Calculated properties

When the decomposition CH<sub>3</sub>N* → CH<sub>3</sub>* + N* over Ni-terminated δ-Ni<sub>2</sub>Si(100), indexed with b < a < c is calculated with rev-vdW-DF2, the C-N distance in the transition state (breaking bond) is 2.00 Å, the magnitude of the transition state's imaginary frequency (rigid slab) is 419 cm-1, the net Bader charge on the adsorbate in the transition state is -1.23 e and the zero-point correction to the forward barrier is -0.11 eV.
When the etch step (*O)3SiF + PF5(g) → (*O)2SiF2 + *OPF4 (PF5 breaking the Si-O back bond) on noncrystalline SiO<sub>2</sub> surface with 4.1 OH per 100 Å² (at the silicon atom that originally has one 1.56 Å Si-F bond and 1.61, 1.62 and 1.63 Å Si-O bonds, losing the 1.61 Å bond, 1.45 nm² per cell) is calculated with r2SCAN+rVV10 (remark: one patch of a glass that a learned potential made; one site of one small amorphous model; the surface is metastable, as it has a lower form), the length of the new Si-F bond in the product is 1.56 Å and the length of the new O-P bond in the product is 1.56 Å.
We ran DFT (r2SCAN) on a metal with a share of the trapped electrons at an O vacancy holding one H (charge -1; with two electrons trapped on metals) in amorphous In-Ga-Zn oxide (In:Ga:Zn = 3:1:1) (remark: such values missed their lab check, which had only other elements; a learned potential made the glass; most sites may ionize in a larger cell; some sites include a lasting rearrangement of the glass; most sites are probably less stable than at charge +1) and found that its size of the quadrupole coupling C_Q of ¹¹⁵In (mean over 10 sites where that is In) is 248 MHz, its size of the quadrupole coupling C_Q of ¹¹⁵In (lowest of 10 sites where that is In) is 170 MHz, its size of the quadrupole coupling C_Q of ¹¹⁵In (highest of 10 sites where that is In) is 326 MHz and its scatter (1σ) of the size of the quadrupole coupling C_Q of ¹¹⁵In (over 10 sites where that is In) is 49 MHz.
When (O<sub>2</sub>)_i in amorphous In–Ga–Zn–O (In:Ga:Zn = 1:1:2) (site next to a void, relaxing at q = 0 to triplet O<sub>2</sub> with no O–metal bonds) is calculated with DFT (r2SCAN) (remark: a learned potential made the glass; not checked against measurements, and a related check on crystals missed; one site in one model), the transition level below conduction band (0/-2) is 0.36 eV, the transition level below conduction band (0/-1) is 0.68 eV and the transition level below conduction band (-1/-2) is 0.04 eV.
When the (Ti<sub>Hf</sub>–F<sub>i</sub>) defect complex in monoclinic HfO<sub>2</sub> (ground-state structure at each charge state q) is calculated with hybrid DFT (HSE06) (remark: the pair may not be bound; the supercell may bias an open shell's anisotropy; it may have changed its form; not checked against measurements), the transition level above the valence band top at +2% biaxial strain in the (001) plane (-2/-3) is 5.221 eV.
We ran HSE06 on r2SCAN geometries on a Zn atom (bonded to 4 O at 1.93 to 2.08 Å) in a-In–Ga–Zn–O with cation ratio In:Ga:Zn = 2:2:1 (non-defective cell, melt-quench realization 7) (remark: such values missed their lab check; a learned potential made the glass) and found that its quadrupole coupling C_Q of ⁶⁷Zn is 16.6 MHz.
When a random distribution of H on the N sublattice of cubic TiN in Fm-3m (2.9 defects per 100 lattice sites, i.e. 6% of the N sublattice) is calculated with DFT (PBEsol), the density is 5.45 g/cm³ and the volume change from the perfect crystal with as many sites (uncertain by 0.5 points or more) is -0.1 %.
When H<sub>2</sub>O(ads) on F-precovered Ir(111) with an F areal density of 13.6 × 10^14 cm⁻² (1.03 nm² of surface per periodic cell) is calculated with rev-vdW-DF2 (remark: this method missed its lab check on clean surfaces), the adsorption energy (negative if bound) is -1.99 eV and the change in adsorption energy from the clean surface (positive if weaker) is -1.46 eV.
We ran DFT (r2SCAN) on interstitial C at the coincidence interface of tetragonal MoSi<sub>2</sub>(110) with N-terminated TiN(111) (lowest-energy interstitial position, area per solute 0.71 nm², commensurate at 4:9 surface cells, twist angle of 0.1°, in-plane strains of 0.9% and 0.6% in TiN) (remark: not checked against measurements; an idealized interface, with no sites tried inside the TiN) and found that its segregation energy from an interstitial site in bulk MoSi2 (negative if bound) is -3.73 eV.
We ran r2SCAN+rVV10 on initially bare Mo(100), after adsorbing 10.1 Cl per nm² (0.79 nm² cell) (remark: r2SCAN+rVV10's magnetism here may be an artefact) and found that its number of broken back bonds in the cell is 0.0.
When Re<sub>Si</sub> in 4H-SiC in P6<sub>3</sub>mc (Si(k) site, total magnetization 1 μ_B (q = +2) and 2 μ_B (q = +1)) is calculated with HSE06 + one-dimensional multiphonon theory (remark: such values missed their lab check badly, and real capture can be far faster), the direct multiphonon capture cross-section at 300 K (hole capture at charge +1) is 6.4e-19 cm², the direct multiphonon capture cross-section at 150 K (hole capture at charge +1) is 1.2e-19 cm², the direct multiphonon capture cross-section at 450 K (hole capture at charge +1) is 1.3e-18 cm², the direct multiphonon capture coefficient at 300 K (hole capture at charge +1) is 5.9e-12 cm³/s and the activation energy of the capture cross-section near 300 K (hole capture at charge +1) is 0.05 eV.
We ran CCSD(T)//ωB97X-D3(BJ) on NI(g) + e⁻ → N(g) + I⁻(g) (remark: not checked against measurements) and found that its thermochemical threshold energy at 0 K is -1.41 eV.
We ran DFT (r2SCAN) on an O atom (bonded to 1 In, 1 Ga and 2 Zn at 1.86 to 2.29 Å) in amorphous InGaZnO4 of low density (5.53 g/cm³) (defect-free, quenched sample 5) (remark: such values missed their lab check; a learned potential made the glass) and found that its quadrupole coupling C_Q of ¹⁷O is -3.15 MHz and its field-gradient asymmetry η is 0.65.
We ran RPA@PBEsol//r2SCAN+rVV10 on TiCl<sub>4</sub>(ads) on clean Pd(111) (0.95 intact molecules per nm²) (remark: not checked against measurements) and found that its adsorption energy (negative if bound) is -1.90 eV.
When thermal atomic layer deposition of Ru on Ru(0001) from Ru(dmbd)(CO)<sub>3</sub> and O<sub>3</sub>, with the metal precursor dosed first (doses: 10 Pa for 2 s then 100 Pa for 10 s, with 5 s purges, dmbd: 2,3-dimethylbutadiene) is calculated with a mean-field microkinetic model on r2SCAN+rVV10//rev-vdW-DF2 (worse than guessing on published processes) (remark: this model missed its lab check; the model has no sink for the precursor's carbon, so any that stays limits growth; self-limited growth), the net Ru growth per cycle (400 °C) is 3.5 atoms/nm².
We ran DFT-LDA on antipolar orthorhombic (Pbca) Hf<sub>0.5</sub>Zr<sub>0.5</sub>O<sub>2</sub> doped with 6.25 cat.% Sm, charge-compensated by oxygen vacancies on 1.56% of the O sites (stress-free, Hf<sub>15</sub>Zr<sub>15</sub>Sm<sub>2</sub>O<sub>63</sub> SQS supercell, one configuration) (remark: not checked against measurements) and found that its shortest edge of the pseudocubic cell is 4.990 Å, its middle edge of the pseudocubic cell is 5.049 Å and its longest edge of the pseudocubic cell is 5.212 Å.
When the Ru⁻ + Cl dissociation channel of gas-phase RuCl⁻ is calculated with ωB97M-V//ωB97X-D3(BJ) (remark: not checked against measurements; unsure, as CCSD(T) disagrees; includes a large, rough spin-orbit shift; an atom's spin-orbit lowering may be too small), the dissociation energy at 0 K is 4.23 eV.
We ran ωB97X-D3(BJ) on gaseous GeCl3Br⁺ (doublet, cation of: bromotrichlorogermane) and found that its shortest Ge-Cl distance (center to ligand) is 2.057 Å, its longest Ge-Cl distance (center to ligand) is 2.142 Å, its Ge-Br distance is 2.367 Å, its smallest Br-Ge-Cl angle is 78 degrees, its largest Br-Ge-Cl angle is 112 degrees and its smallest Cl-Ge-Cl angle is 115 degrees.
When gaseous SnCl3(OSiH3) (name: trichloro(siloxo)tin) is calculated with B2GP-PLYP-D3(BJ)//ωB97X-D3(BJ) (remark: not checked against measurements), the vertical ionization energy is 11.55 eV, the vertical electron affinity is 1.13 eV, the adiabatic electron affinity is 2.40 eV and the anion vertical detachment energy is 3.75 eV.
We ran rev-vdW-DF2//r2SCAN+rVV10 on the reaction B2H6(g) → BH3* + BH3(g) (dissociative adsorption) at the two atoms of one dimer (bare Ge and bare Ge) on otherwise H-covered Si(001)-2×1 (2.36 nm² cell) (remark: not checked against measurements) and found that its adsorption energy before reaction (negative if bound) is -0.34 eV and its reaction energy (from the separated reactants to the separated products) is 0.67 eV.
We ran scalar-relativistic r2SCAN on the Co + Se system (two neutral atoms in free space) (lowest-energy electronic solution found) and found that its highest occupied orbital energy (0.6 Å apart) is -4.53 eV, its highest occupied orbital energy (0.7 Å apart) is -5.68 eV, its highest occupied orbital energy (0.8 Å apart) is -6.00 eV, its highest occupied orbital energy (0.9 Å apart) is -5.15 eV, its highest occupied orbital energy (1 Å apart) is -4.79 eV and its highest occupied orbital energy (1.1 Å apart) is -5.24 eV.
When gaseous Si(SiH3)F⁻ (doublet, anion of: fluoro(silyl)silicon) is calculated with ωB97X-D3(BJ), the Si-Si distance is 2.379 Å, the Si-F distance (center to ligand) is 1.700 Å and the F-Si-Si angle (at the central atom) is 97 degrees.
When the ligand redistribution ScCl<sub>3</sub>(g) + AlH<sub>3</sub>(g) → ScHCl<sub>2</sub>(g) + AlH<sub>2</sub>Cl(g) is calculated with ωB97X-D3(BJ), the Sc-H distance (new bond in the first product) is 1.79 Å, the Sc-H Mayer bond order (new bond in the first product) is 0.96, the Hirshfeld charge on the Sc in the first product is 0.71 e, the Al-Cl distance (new bond in the second product) is 2.10 Å, the Al-Cl Mayer bond order (new bond in the second product) is 1.18 and the Hirshfeld charge on the Al in the second product is 0.52 e.
When perovskite SrTiO<sub>3</sub>:Zr (1 Zr_Ti per 4 f.u.) (epitaxial (001) film, -3% in-plane biaxial strain, P4 symmetry, axes a<sub>pc</sub> ≤ b<sub>pc</sub>) is calculated with DFT (PBEsol) (remark: the same calculation in r2SCAN+rVV10 missed its lab check; for one orientation of the dopants; the cell is polar, so this may be a frozen ferroelectric's response; r2SCAN+rVV10 missed a lab check of how strain shifts anatase's soft mode; omits the quantum motion that keeps real SrTiO3 non-polar), the soft-mode frequency along a is 135 cm-1, the soft-mode frequency along b is 135 cm-1, the soft-mode frequency along c is 152 cm-1, the soft-mode share of the ionic permittivity along a is 0.34, the soft-mode share of the ionic permittivity along b is 0.34 and the soft-mode share of the ionic permittivity along c is 0.39.
When Re<sub>i</sub> in c-Si (charge 0, spin 1/2, about D2 symmetry, nucleus: Si with 4 Si at 2.35 to 2.36 Å, 4.5 Å from the atom with the most spin, mean of 4 alike, the higher in isotropic coupling's size of 2 such) is calculated with r2SCAN on HSE06 geometries (remark: sensitive to the k-mesh; the isotropic part lacks core polarization), the isotropic ²⁹Si hyperfine coupling a is -24.7 MHz and the axial ²⁹Si hyperfine coupling b (A∥ = a + 2b) is -0.71 MHz.
When gaseous Al2(OSiMe3)2Cl4 in the saturated vapor over solid Al2(OSiMe3)2Cl4 (molecular crystal in the P21/c structure, primitive cell of 2 formula units) is calculated with r2SCAN-D4//rev-vdW-DF2 (remark: the same calculation in rev-vdW-DF2 missed its lab check on differences between like compounds; melting and decomposition are ignored; this method overstates metal-organics' vapor pressures, on average over tenfold), the mole fraction (at the temperature where the vapor pressure is 1 Torr) is 1.
We ran DFT (r2SCAN) on an In atom (bonded to 6 O and 1 H; to 6 O without the defect; 2.35 Å from the defect) at an O vacancy holding two H (charge 0; as two H on metals; the missing O was bonded to 3 In; nearest metals In at 2.0 Å, In at 2.2 Å, In at 2.3 Å, Ga at 3.0 Å and Zn at 3.1 Å) in amorphous In-Ga-Zn oxide (In:Ga:Zn = 4:2:3) (remark: such values missed their lab check, which had only other elements; a learned potential made the glass) and found that its quadrupole coupling C_Q of ¹¹⁵In is -256 MHz and its field-gradient asymmetry η is 0.39.
When the process e⁻ + Mo(CO)₂(N₂) → Mo(CO)₂⁻ + N₂ (DEA, gas phase) is calculated with PBE0-D3(BJ)//ωB97X-D3(BJ) (remark: not checked against measurements), the thermochemical threshold energy at 0 K is 0.11 eV.
We ran a collision-limit estimate on ωB97M-V//PBE0-D3(BJ) with Lindemann falloff on the gas-phase reaction WO2I2 → WO2I + I (remark: not checked against measurements) and found that its log10 of an upper bound on the rate constant in s⁻¹ (300 °C, in 100 Pa of N2) is -11.0.
Experimentally, NiAl (CsCl structure (B2), Pm-3m) has a work function of 4.81 eV ((110) face, photoemission low-energy cutoff). When the cubic NiAl(210) surface in Pm-3m (unreconstructed vicinal with (110) terraces, minimum-energy edge termination in PBEsol with chemical potentials halfway between their limits, least coordinated site 8-coordinate Al, 0.5 extra Al per repeat compared with bulk and terraces) is calculated with DFT (PBEsol) (remark: not checked against measurements), the work function is 4.37 eV.
We ran r2SCAN-D4//PBE0-D3(BJ) on the gas-phase reaction BH2(NEtMe) → BH + HNEtMe (remark: not checked against measurements; the saddle lies below the separated products; the program warned about an electronic state) and found that its activation enthalpy at 298 K (one step) is 428.2 kJ/mol.
We ran RPBE on r2SCAN geometries on Mo on Zr's site in Zr in P63/mmc (remark: not checked against measurements) and found that its solution energy (against bulk Mo) is 1.12 eV.